First-principles data

rhombohedral samarium oxide fluoride was studied in HSE06 hybrid DFT (remark: 4f levels left out), where its calculated band-gap energy equals 6.24 eV.
Within r2SCAN meta-GGA, paramontroseite vanadium(IV) oxide [Pnma, orthorhombic] is found to have a volume per atom of 10.6 A^3/atom. Experiment gives it a volume of 11.21 Å³/atom (diffraction).
Lu15ScO16Se8 [Cm] was studied in r2SCANh, where its formation energy per atom equals -3.38 eV/atom.
a (11-21)-oriented Ir5La surface [P6/mmm, hexagonal] was studied in r2SCAN meta-GGA (remark: perhaps lowered by a distortion), where its γ_surf equals 1.82 J m-2.
Ga2HfRu3 [P-3m1, trigonal] was studied in r2SCAN meta-GGA, where its calculated density equals 11.80 g/cm3, its ΔE vs. competing phases equals -30 meV atom⁻¹, its cohesive energy equals 5.74 eV/atom and its total density of states (TDOS) at EF equals 0.59 per eV per atom.
Within r2SCAN+rVV10, ullmannite-type PdSbTe is found to have a volume per atom of 23.7 A^3/atom. Experimentally, it has a volume of 23.27 Å³/atom (diffraction).
Ca3InP3 [Pnma, orthorhombic] was studied in r2SCAN meta-GGA, where its E_form of the lowest-energy stoichiometric antisite pair equals 1.33 eV.
Within r2SCAN+rVV10, anti-bixbyite trimagnesium dinitride is found to have a volume per atom of 12.2 A^3/atom.
hexagonal close-packed zirconium was studied in r2SCAN+rVV10, where its volume per atom equals 23.3 A^3/atom. As measured, it has a volume of 23.28 Å³/atom (diffraction).
a (10-14)-oriented Co3Fe2Ge surface [P-3m1, trigonal] was studied in RPBE, where its O adsorption energy (RPBE) equals -0.403 eV.
GaLaO6Te [P-31c, trigonal] was studied in r2SCAN meta-GGA, where its calculated density equals 5.96 g/cm3, its ΔE vs. competing phases equals -32 meV atom⁻¹ and its cohesive energy equals 5.14 eV/atom.
Within r2SCAN meta-GGA, HgNa2O2 [I4/mmm, tetragonal] is found to have a net magnetic moment μ of 0.00 μB per atom.